| Formula | Symmetry | System | Method | Remark | Result | experimental value |
|---|---|---|---|---|---|---|
| Pd3Se2 | R32, rhombohedral | at 7.5 GPa | MGGAC | - | mean density of states in a window of roughly ±0.2 eV centred on EF 0.349 states/eV per atom | - |
| CdI2-type silicon disulfide | - | +0.75% uniaxial strain along [11-20] | PBEsol+D3 | without LO-TO splitting | highest Γ-point phonon frequency 571 1/cm | unstrained SiS2 (bulk chain structure of edge-sharing tetrahedra, Ibam): highest zone-centre phonon 630 cm⁻¹ (Raman) |
| copper(I) tetracyanoborate | P-43m, cubic | -2.4% biaxial strain in the (111) plane | PET-OMAD-S (machine-learned potential) | - | strain energy 2.782 meV/atom; average of the two in-plane principal stresses (tension taken as positive) -1.238 GPa | - |
| SrScAg5 | I-4m2, tetragonal | - | GGA-PBEsol | - | lowest optical-branch frequency at the BZ center (negative for an imaginary mode) 59.84 1/cm | - |
| ordered InP0.2Sb0.8 | R3m, rhombohedral | - | GGA-PBEsol | - | single-crystal elastic constant C33 85.96 GPa; single-crystal elastic constant C44 19.25 GPa; Hill-averaged Poisson ratio 0.298; Vickers hardness (empirical model) 3.223 GPa; polycrystalline P-wave velocity 3.659 km s⁻¹; transverse elastic wave velocity in the polycrystal 1.962 km s⁻¹ | - |
| Zr3Sc3Ru2Pd4 | I4/mmm, tetragonal | +1.6% biaxial strain in the (110) plane | r²SCAN | - | unit-cell parameter a 4.611 Å; cell length c 20.42 Å; theoretical density 7.930 g/cm³; avg. NN distance rNN 2.845 Å; shortest Sc nearest-neighbour distance 2.829 Å; maximum first-shell Sc–neighbour separation r_max 3.465 Å | - |
| VAl | Cm, monoclinic | - | HSE | - | mean density of states in a window of roughly ±0.2 eV centred on EF 0.498 states/eV per atom | - |
| LiTaIrAl | F-43m, cubic | +4.5% biaxial strain in the (001) plane, other dimensions held | r²SCAN | - | strain energy 69.59 meV/atom; average of the two in-plane principal stresses (tension taken as positive) 15.56 GPa | - |
| Ga3AlP2Sb2 | R3m, rhombohedral | - | r²SCAN | - | theoretical density 4.576 g/cm³; avg. NN distance rNN 2.459 Å; unit-cell parameter a 4.109 Å; cell length c 40.32 Å; average of the 4 shortest interatomic distances from the Sb site 2.593 Å | - |
| Ca3Zn5O8 | P3m1, trigonal | - | G0W0+BSE | - | index of refraction n at a wavelength of 589 nm accounting for electron-hole attraction 2.025 | - |
| Pt4Mg3In5 | P-43m, cubic | - | HSE | - | ΔHf -0.67 eV per atom | - |
| monoclinic Y2O3 | C2/m | +2.25% uniaxial strain along [100] | r²SCAN | - | theoretical Eg^dir 4.759 eV | unstrained Y2O3 (Ia-3): band gap 5.6 eV (approximate) |
| Ga2NSb | Cm | - | HSE | - | cell volume per atom 19.6 Å³ per atom | - |
| Li2AlCoO4 | P2/m, monoclinic | - | PET-OMat-S (machine-learned potential) | - | bulk modulus K 135 GPa | - |
| ZnAl4Si | I4_1/amd, tetragonal | - | HSE | - | mean density of states in a window of roughly ±0.4 eV centred on EF 0.326 states/eV per atom | - |
| YPdMgGe2 | I-4m2, tetragonal | - | r²SCAN | - | mean density of states in a window of roughly ±0.2 eV centred on EF 0.212 states/eV per atom | - |
| NbNO | I4_1md, tetragonal | - | GGA-PBEsol | without LO-TO splitting | highest Γ-point phonon frequency 767 1/cm | - |
| In2AlP3 | P-3m1, trigonal | -1% biaxial strain in the (0001) plane | HSE | - | theoretical band gap 0.00 eV | - |
| alpha-arsenic triselenide | - | +1.5% biaxial strain in the (010) plane | r²SCAN+D3(BJ) | - | unit-cell parameter a 4.406 Å; unit cell dimension b 9.929 Å; cell length c 12.98 Å; theoretical density 4.795 g/cm³; avg. NN distance rNN 2.411 Å; shortest Se nearest-neighbour distance 2.394 Å | As2Se3 (P21/c): a = 4.284 Å (X-ray diffraction, on the paper's own axes); unstrained As2Se3 (monoclinic, P21/c): density 4.85 g/cm³ (single crystal, 293 K) |
| calcium nitride hydride | R-3m, rhombohedral | - | AFQMC | - | cohesive energy Ec 3.563 eV per atom | - |
| CaCuSiGe2 | I4mm, tetragonal | - | MS0 | doubtful: it includes the strain energy of another functional's geometry | ΔHf -0.25 eV per atom | - |
| Mg2Zn4Se5Te | P3 | - | SOGGA | doubtful: it includes the strain energy of another functional's geometry | ΔHf -0.73 eV per atom | - |
| ordered Hf0.5Zr1.5Pt | P4mm, tetragonal | - | DFT-LDA | - | ΔHf -0.77 eV per atom | - |
| lithium fluoride | P6_3/mmc, hexagonal | - | GGA-PBEsol | - | static dielectric constant 6.6 | LiF (Fm-3m): static permittivity 8.81 |
| In2AlGaP3As | Cm, monoclinic | -0.5% biaxial strain in the (010) plane | MACE-MPA-0+D3(BJ) (machine-learned potential) | - | cell volume per atom 23.4 Å³ per atom | - |
| ordered InSe0.5S0.5 | R3m, rhombohedral | - | GGA-PBEsol | - | bulk modulus K 44 GPa | - |
| cadmium indium sulfide | I4/m, tetragonal | - | LDA+SOC | doubtful: it includes the strain energy of another functional's geometry | ΔHf -0.55 eV per atom | - |
| CuIn3As2S2 | P-4m2, tetragonal | - | SevenNet-l3i5 (machine-learned potential) | - | bulk modulus K 58 GPa | - |
| ordered Ta0.5Nb0.5W | Pm, monoclinic | - | HSE12s | - | cell volume per atom 16.7 Å³ per atom | - |
| Fr2Li3I2Br3 | C2/m, monoclinic | - | SOGGA | - | theoretical band gap 3.87 eV | - |
| Pt4SiGe3 | R3m | on the lattice of Sn4SiGe3 | GGA-PBEsol | doubtful: a control may not isolate what it is meant to, or may not be quite as described; without LO-TO splitting | highest Γ-point phonon frequency 291 1/cm | - |
| ZnScGaSeS2Te | P1, triclinic | - | GGA-PBEsol | - | average electron effective mass 0.88 m0 | - |